Simulation summary

MgZn3O4 [Pm], neutral O interstitial, 32-atom cell / PBE+D3 / calculated width of the largest electronic gap close to E$_F$: 1.544 eV / calculated occupied-unoccupied gap: 1.544 eV; vs experimental value: Mg0.25Zn0.75O (alloy, wurtzite, P63mc): band gap = 3.8 eV (film, 300 K, optical absorption)
TiMo3N4 [P-6m2] / GGA-PBEsol / lattice parameter a: 2.828 Å / unit-cell edge length c: 11.23 Å
rhombohedral caesium dichloroiodide (CsICl$_2$) [R$\bar{3}$m, no. 166], sulfur incorporated on the iodine sublattice, 1 of 8 replaced / MS2 / total magnetic moment per cell: 1 Bohr magnetons / maximum local spin moment: 0.421 Bohr magnetons
orthorhombic V$_2$NbC$_3$ [Immm, no. 71] / GGA-PBEsol / ρ: 6.690 g/cm³ / mean nearest-neighbour distance: 2.083 Å / lattice parameter a: 2.995 Å / cell length b: 4.261 Å / unit-cell edge length c: 8.979 Å / average distance from Nb to its 6 nearest neighbors: 2.158 Å
δ-titanium dihydride, iron incorporated on the titanium sublattice, 1 of 8 replaced / GGA-PBEsol / substitution energy E$_{sub}$: 1.85 eV
tetragonal GaZr$_2$(101) [I4/mcm, no. 140], film thickness 8.4 Å / r²SCAN / calculated bandgap: 0.00 eV; vs experimental value: bulk GaZr2 (C16, I4/mcm): band gap = 0 eV (a metal, no gap)
trigonal ordered In$_{0.5}$Al$_{0.5}$N [P3m1, no. 156], carbon incorporated on the nitrogen sublattice (next to 1 Al and 3 In), 12.5% C-doped / r²SCAN / calculated width of the largest electronic gap close to E$_F$: 0.451 eV / calculated occupied-unoccupied gap: 0.000 eV; vs experimental value: In0.5Al0.5N (alloy, wurtzite, P63mc): optical gap = 2.56 eV (film, sputtered on sapphire, degenerate n-type 10^20-10^21 cm-3, Burstein-Moss shifted)
tetragonal TiBrCl(100) [P4/nmm, no. 129], film thickness 4.6 Å / GGA-PBEsol / maximum local spin moment: 1.649 Bohr magnetons
C54 TiSi2 [Fddd], (001) surface, 8.6 Å film / GGA-PBE / E$_{surf}$: 1.91 J/m^2
trigonal Al$_3$Tl$_3$P$_3$SbAs$_2$ [P31m, no. 157], neutral antisite arsenic on the thallium sublattice (next to 1 As and 3 P), calculated in a cell of 36 atoms / GGA-PBEsol / calculated width of the largest electronic gap close to E$_F$: 0.328 eV / calculated occupied-unoccupied gap: 0.328 eV
hcp strontium(10$\bar{1}$0) [P6$_3$/mmc, no. 194], film thickness 7.2 Å / r²SCAN / mean nearest-neighbour distance: 4.147 Å / z$_{max}$ − z$_{min}$ of the slab's atomic positions: 4.847 Å / minimum atomic pair distance r$_{min}$: 4.147 Å
tetragonal iron thioindate (FeIn$_2$S$_4$) [I4$_1$/amd, no. 141], phosphorus incorporated on the sulfur sublattice, 1 of 16 replaced / LDA / electronic DOS in a window of about ±0.4 eV centered on the Fermi energy: 0.452 states/eV per atom / spin polarisation near the Fermi level: -54.10 % / total magnetic moment per cell: 16.32 Bohr magnetons / maximum local spin moment: 3.204 Bohr magnetons
monoclinic ordered CdBiS$_2$I$_{0.5}$Br$_{0.5}$ [Cm, no. 8] / r²SCAN / ρ: 6.135 g/cm³ / mean nearest-neighbour distance: 2.665 Å / lattice parameter a: 13.26 Å / cell length b: 4.071 Å / unit-cell edge length c: 9.817 Å / lattice angle β of the conventional cell: 92.44 degrees
hexagonal VCa$_3$CAs$_2$ [P$\bar{6}$m2, no. 187], tantalum incorporated on the vanadium sublattice, 1 of 4 replaced / MACE-MPA-0 (machine-learned potential) / substitution energy E$_{sub}$: -0.66 eV
TiO, (10-11) film, about 7 Å thick, with Se for the outermost O / GGA-PBEsol / electron work function: 4.48 eV
trigonal ordered Cd$_{0.75}$Zn$_{0.25}$Se$_{0.75}$Te$_{0.25}$ [P3m1, no. 156], antimony incorporated on the tellurium sublattice, 1 of 4 replaced / GGA-PBEsol / substitution energy E$_{sub}$: 1.48 eV
rutile vanadium(IV) oxide(100) [P4$_2$/mnm, no. 136], film thickness 9.1 Å / r²SCAN / electron work function: 5.58 eV; vs experimental value: VO2 (P21/c): work function = 4.81 eV
Pb5CdS5Te [P1], neutral Pb vacancy (site 5 of 5), 24-atom cell / HSE06@PBE / calculated width of the largest electronic gap close to E$_F$: 1.396 eV / calculated occupied-unoccupied gap: 1.396 eV
orthorhombic ordered Hf$_{0.5}$Ti$_{0.5}$NiSn [Pmn2$_1$, no. 31] / r²SCAN / m$_h$* (harmonic average over directions): 0.681 m_e / Voigt–Reuss–Hill shear modulus: 80.87 GPa / isotropic Young's modulus in the Voigt–Reuss–Hill (VRH) scheme: 202.7 GPa / Poisson's ratio (Voigt–Reuss–Hill average): 0.254 / aggregate compressional wave velocity V$_P$: 5.229 km/s
tetragonal calcium ruthenium trioxide (CaRuO$_3$) [I4/mcm, no. 140] / r²SCAN / calculated bandgap: 0.00 eV; vs experimental value: CaRuO3 (Pnma): band gap = 0 eV (a metal, no gap)
monoclinic ordered Sn$_{0.5}$GeSi$_{1.5}$N$_4$ [Pm, no. 6], antimony incorporated on the germanium sublattice (site 1 of 2), 1 of 4 replaced / GGA-PBEsol (remark: doubtful) / total magnetic moment per cell: 0.333 Bohr magnetons / maximum local spin moment: 0.060 Bohr magnetons
wurtzite magnesium sulphide(10$\bar{1}$0) [P6$_3$mc, no. 186], film thickness 10.5 Å / r²SCAN / mean nearest-neighbour distance: 2.384 Å / z$_{max}$ − z$_{min}$ of the slab's atomic positions: 8.377 Å / minimum atomic pair distance r$_{min}$: 2.319 Å
rhombohedral GeSb$_2$Se$_4$ [R3m, no. 160], neutral antimony vacancy (site 1 of 2), 28-atom supercell, referenced to the pure elements / vdW-DF (remark: doubtful: it includes the strain energy of another functional's geometry) / E$_{form}$: 0.65 eV
In2AlPAs2 [Cm], (010) surface, 4.1 Å film / PBE+D3(BJ) / CBM depth below vacuum: 3.60 eV